Crystal & Space group & System & Functional & Remark & Result & expt. \\
\hline
ordered PbSe$_{0.5}$Te$_{0.5}$ & P2/m, #10 & - & revTPSS & - & calculated smallest direct gap 0.496 eV & PbSe0.5Te0.5 (alloy, Fm-3m): band gap = 0.3 eV (300 K, optical gap) \\
Cl$_{6}$NaTl$_{2}$Y & R-3, #148 & - & HSE06 & - & calculated smallest direct gap 5.318 eV & - \\
BiKSeTe(11-20) & R3m, #160 & 4.4 Å film & HSE06 & - & calculated smallest direct gap 2.634 eV & - \\
PtS$_{6}$SnTi & Cm, #8 & two-dimensional (2D) nanosheet, 2 layers & HSE06 & - & calculated smallest direct gap 1.748 eV; hole mass (harmonic mean over directions) 0.399 m_e & - \\
ordered Cd$_{0.5}$Zn$_{0.5}$S & I-42d, #122 & - & HSE12s & - & calculated smallest direct gap 2.720 eV & - \\
In3GaPAs3 & P3m1 & (11-20) surface, 10.5 Å film & PBEsol+D3(BJ) & - & calculated smallest direct gap 0.993 eV & - \\
rhodium(III) bromide & C2/m, #12 & two-dimensional (2D) nanosheet, 1 layer & LDA & - & calculated smallest direct gap 1.430 eV & - \\
BrHORb$_{2}$(010) & P2$_{1}$/m, #11 & 11.0 Å film & HISS & - & calculated smallest direct gap 5.065 eV & - \\
InNOZn(010) & Pmc2$_{1}$, #26 & 5.8 Å film & GW (G₀W₀@r2SCAN) & doubtful: the cells may differ in a second way, such as a distortion that only some of them made, so their differences needn't come from the stated change & calculated smallest direct gap 2.422 eV & - \\
BaIO$_{6}$Rh & P312, #149 & - & LDA & - & calculated smallest direct gap 1.581 eV & - \\
BNbO$_{4}$(110) & F-43m, #216 & 13.4 Å film & HSE06 & - & calculated smallest direct gap 3.245 eV & - \\
Ba$_{2}$HfO$_{4}$ & I4/mmm, #139 & - & r2SCAN+D3(BJ) & - & calculated smallest direct gap 4.033 eV & - \\
Hf$_{3}$S$_{3}$Se$_{5}$Ti & Pm, #6 & two-dimensional (2D) nanosheet, 1 layer & r2SCAN+D3(BJ) & - & calculated smallest direct gap 0.509 eV & - \\
S$_{3}$SeSnTi & Pm, #6 & two-dimensional (2D) nanosheet, 2 layers & r2SCAN+D3(BJ) & - & calculated smallest direct gap 0.660 eV & - \\
Tl2PtCl6 & Fm-3m & (111) surface, 22.4 Å film & HSE12s & - & calculated smallest direct gap 3.172 eV & - \\
WMoSSe3 & Pm & - & r2SCAN+D3(BJ) & - & calculated smallest direct gap 1.389 eV & - \\